First-principles data

Compound, Symmetry, Functional, Volume per atom [A^3/atom], experimental value
LaCoNiAs2, "I-4m2, #119", r2SCAN, 17.6, -
FrGa(SeO4)2, C2/m, r2SCAN, 16.7, -
Rb4NpSe5, "I4, #79", r²SCAN+rVV10, 35.9, -
TiAgB, P-3m1, r2SCAN, 13.1, -
Ca4RhN, "C2/c, #15", r2SCAN, 24.2, -
C22H12MnO8, "P-1, #2", r²SCAN+rVV10, 9.6, "volume 10.54 Å³/atom (298 K, diffraction)"
Sr3Zn7Al2, "R-3m, #166", r2SCAN, 20.5, -
NbCo4Pt, "F-43m, #216", r2SCAN, 12.6, -
Zr3Fe, "C2/m, #12", r2SCAN, 20.2, Zr3Fe (Cmcm): volume 20.09 Å³/atom (diffraction)
Ba2MgZrSe5, "Cmc2_1, #36", r²SCAN+rVV10, 28.4, -
Hf3Zr4, "P6_3/m, #176", r2SCAN, 23.0, -
KCdSeF, P63mc, r²SCAN+rVV10, 24.7, -
ZnRuTaO6, "P4_2nm, #102", r2SCAN, 11.1, -
TbVO2(SeO3)2, "P2_1/m, #11", r2SCAN, 13.1, "volume 13.14 Å³/atom (293 K, diffraction)"
1T-Li2MnO2, -, r²SCAN+U, 9.2, volume 9.38 Å³/atom (diffraction)
Sr2ZnBi5, "I4mm, #107", r²SCAN+rVV10, 31.0, -